In the lab, HgNa (Cmcm) shows a formation enthalpy of -42.6 kJ/mol, or -0.221 eV/atom (298 K). We ran r²SCAN on alpha-HgNa and found that its formation energy per atom is -0.3 eV/atom. When Cd4ZnSTeSe3 (space group C2) (+1.6% uniaxial strain along [010]) is calculated with HSE, the computed min. direct gap is 1.468 eV. We ran r²SCAN on orthorhombic Au3SrBa (space group Amm2) (external pressure of 6 GPa) and found that its computed band gap Eg is 0.0 eV. When monoclinic Sn2Cd2Sr (space group P2_1/m) (constrained to the SrZn2Sn2 lattice) is calculated with r²SCAN, the bulk elastic modulus is 90 GPa. We ran r²SCAN on TaPd2In (space group P4/mmm) (remark: doubtful: the cell is unstable against strain in DFT) and found that its elastic stiffness constant C11 is 146.2 GPa, its elastic stiffness constant C12 is 162.4 GPa, its elastic stiffness constant C13 is 131.8 GPa, its elastic stiffness constant C33 is 175.3 GPa and its elastic stiffness constant C44 is 41.72 GPa. When cubic CoUBa2O6 (space group Fm-3m) is calculated with PBEsol+SOC (remark: doubtful), the N(E) within ~0.2 eV of EF is 0.570 states/eV per atom. When trigonal CaAt2 (space group P-3m1) (+1% (0001) biaxial strain) is calculated with r2SCAN+D3(BJ), the volume per atom is 44 Å3/atom. We ran r²SCAN on orthorhombic AlGaZn2La (space group Imm2) and found that its largest Al–ligand distance in the first coordination shell is 2.608 angstrom. When In7AlSb8 (space group Pmm2) (-1.5% uniaxial strain along [001]) is calculated with r²SCAN (remark: doubtful: the cell's symmetry or starting geometry may have kept it from a lower structure), the unit cell dimension a is 5.743 angstrom, the lattice parameter b is 5.977 angstrom, the c-axis lattice parameter is 12.69 angstrom, the mean nearest-neighbour distance is 2.990 angstrom, the smallest first-neighbour distance of indium is 2.996 angstrom and the largest In–ligand distance in the first coordination shell is 3.759 angstrom. Experiment gives NiGe2 (Cmce) a = 10.83, b = 5.763, c = 5.762 Å (on the paper's own axes). We ran r²SCAN on orthorhombic NiGe2 (space group Cmce) (+2% (010) biaxial strain) and found that its unit cell dimension a is 11.05 angstrom, its lattice parameter b is 5.661 angstrom, its c-axis lattice parameter is 5.838 angstrom, its density is 7.419 g/cm^3, its mean nearest-neighbour distance is 2.504 angstrom and its smallest first-neighbour distance of germanium is 2.502 angstrom. When hexagonal PdTiGe (space group P-6m2) is calculated with HSE, the wavenumber of the lowest-lying optical phonon at the Brillouin zone centre (negative if imaginary) is 92.19 cm^-1. We ran GGA-PBEsol on Ta4VMn5 (space group P4/mmm) and found that its formation energy per atom is -0.3 eV/atom. When trigonal Sn4CuAuNi2 (space group P-3m1) is calculated with r²SCAN, the unit cell dimension a is 4.063 angstrom, the c-axis lattice parameter is 10.41 angstrom, the density is 9.514 g/cm^3 and the mean nearest-neighbour distance is 2.586 angstrom. We ran BLYP on cubic MnRb3H6 (space group Fm-3m) and found that its net magnetic moment μ is 0.2 μB/atom. We ran PET-OMat-S+D3(BJ) (machine-learned potential) on tetragonal NaCs2SbClF5 (space group I4mm) and found that its VRH shear modulus G is 12.10 GPa, its E_VRH is 31.84 GPa, its elastic stiffness constant C11 is 59.50 GPa, its elastic stiffness constant C12 is 9.35 GPa, its elastic stiffness constant C13 is 15.06 GPa and its elastic stiffness constant C33 is 61.62 GPa. We ran B3LYP on cubic SnTiBa2O6 (space group Fm-3m) (-1.5% (001) biaxial strain) and found that its computed min. direct gap is 5.140 eV. We ran DFT-LDA on Sb4N6O (space group Pnnm) and found that its computed min. direct gap is 1.085 eV. We ran SG4 on tetragonal Ga5N4P (space group I-4m2) ((001) biaxial strain, ε∥ = +1%, ε⊥ = 0) and found that its computed band gap Eg is 0.0 eV. When tetragonal NbTa3Zr2N2 (space group P4mm) (-1.6% (001) biaxial strain) is calculated with GGA-PBEsol, the N(E) within ~0.2 eV of EF is 0.642 states/eV per atom, the strain-induced change in total energy is 8.525 meV atom⁻¹ and the avg. in-plane stress (+ = tension) is -5.655 GPa. We ran PET-OMat-S (machine-learned potential) on tetragonal Pd2UGe2 (space group I4/mmm) (remark: not the ground state) and found that its formation energy per atom is -0.5 eV/atom. We ran GGA-PBEsol on tetragonal PtCo2FeN (space group P4/mmm) and found that its unit cell dimension a is 3.739 angstrom, its c-axis lattice parameter is 3.819 angstrom, its density is 11.91 g/cm^3, its mean nearest-neighbour distance is 2.032 angstrom, its smallest first-neighbour distance of iron is 1.910 angstrom and its largest Fe–ligand distance in the first coordination shell is 1.910 angstrom. We ran SevenNet-0 (machine-learned potential) on monoclinic Ga4Pd2Cu2Y3 (space group Cm) (+3% (001) biaxial strain) and found that its volume per atom is 19 Å3/atom. We ran r²SCAN on orthorhombic BiCu2SbS2H4 (space group Amm2) and found that its volume per atom is 16 Å3/atom. When C8H6CrS4 (space group P-1) is calculated with rVV10, the wavenumber of the lowest-lying optical phonon at the Brillouin zone centre (negative if imaginary) is 35.86 cm^-1. We ran r²SCAN on monoclinic PdTcO4 (space group P2_1/c) (-1.5% (001) biaxial strain) and found that its unit cell dimension a is 5.481 angstrom, its lattice parameter b is 4.477 angstrom, its c-axis lattice parameter is 5.662 angstrom, its density is 6.928 g/cm^3, its mean nearest-neighbour distance is 1.911 angstrom and its smallest first-neighbour distance of oxygen is 1.874 angstrom. When monoclinic C8H18N2O4 (space group C2/m) is calculated with HSE06+D3(BJ) (remark: doubtful), the reciprocal of the direction-averaged inverse hole effective mass is 3.430 m_0. We ran rev-vdW-DF2 on VSn3Se8 (space group P-3m1) and found that its unit cell dimension a is 3.788 angstrom, its c-axis lattice parameter is 23.83 angstrom, its density is 5.826 g/cm^3, its mean nearest-neighbour distance is 2.687 angstrom, its smallest first-neighbour distance of tin is 2.725 angstrom and its largest Sn–ligand distance in the first coordination shell is 2.727 angstrom. We ran GGA-PBEsol on tetragonal Ag5F4Cl (space group I4/m) and found that its formation energy per atom is -0.8 eV/atom. We ran HSE on Li4CoN2 (space group Immm) and found that its VRH shear modulus G is 27.97 GPa, its E_VRH is 71.17 GPa, its maximum spin magnetic moment on a single atom is 2.385 μB, its Poisson's ratio (Voigt–Reuss–Hill average) is 0.272, its longitudinal sound velocity vl (polycrystalline) is 6.446 km s⁻¹ and its vt (polycrystal) is 3.606 km s⁻¹. When orthorhombic NiPt3Fe4 (space group Pmmm) is calculated with GGA-PBEsol, the wavenumber of the lowest-lying optical phonon at the Brillouin zone centre (negative if imaginary) is 88.16 cm^-1. We ran HSE on RbCuCrTe2 (space group I-4m2) and found that its computed band gap Eg is 0.0 eV. We ran HSE06+BSE on monoclinic GaAuNa2F6 (space group C2/m) (-0.5% (100) biaxial strain) and found that its binding energy E_bind of the lowest momentum-direct exciton is 3.138 eV.